Calculated properties

crystal; symmetry; case; functional; remark; volume [Å³ per atom]; experiment
W; No. 139; -; PBE+rVV10L; -; 16; W (Im-3m): volume 15.85 Å³/atom (298 K, diffraction)
CaMgO2; No. 166; -; rigid-ion Morse (force field); -; 12; -
LaTiFe4Si4; C2/m; -1.5% uniaxial strain along [010]; DFT-PBE; -; 15; -
RuAl2; No. 139; -; revPBE; -; 14; -
Co2Pt2VGe; P-6m2; -; DFT-PBEsol; doubtful; 13; -
SmYAu2Bi4; No. 99; -; MACE-MPA-0 (machine-learned potential); -; 27; -
Al2SbP; R3m; -; MACE-MPA-0 (machine-learned potential); -; 25; -
Ga6InAs3Sb4; No. 160; -; PET-OMat-S (machine-learned potential); -; 28; -
Li2FeO3; No. 12; +2% biaxial strain in the (001) plane; PET-OMat-S (machine-learned potential); -; 9; -
InGaAl2P3As; No. 38; Amm2 order with 100% unlike pairs; PET-MAD-S 1.6 (machine-learned potential); -; 22; -
TaSiCSn; No. 25; -1.6% biaxial strain in the (001) plane; DFT-PBE; -; 17; -
MnS; No. 225; -; DFT (LDA); -; 14; MnS (F-43m): volume 21.95 Å³/atom (diffraction)